First-principles data

Within r²SCAN, FNW (Pnma) is found to have a formation energy of -1.02 eV per atom.
FeSe (I-4m2) was studied in r²SCAN, where its atomic volume equals 22.4 A^3/atom. When FeSe (P4/nmm) is measured, the volume is 19.68 Å³/atom (293 K, diffraction).
Within r²SCAN, the (201) surface of CaNi4Ga2 (P42/mnm) (no spin) is found to have a surface energy per unit area of 1.53 J m⁻².
Ti3RuO8 (Immm) was studied in r²SCAN, where its maximum local magnetic moment equals 1.08 μB, its saturation magnetic polarisation Js equals 0.00 T, its absolute value of the spin polarization at EF equals 0.00 % and its lowest energy among non-FM spin configurations, referenced to FM equals -34 meV per magnetic atom.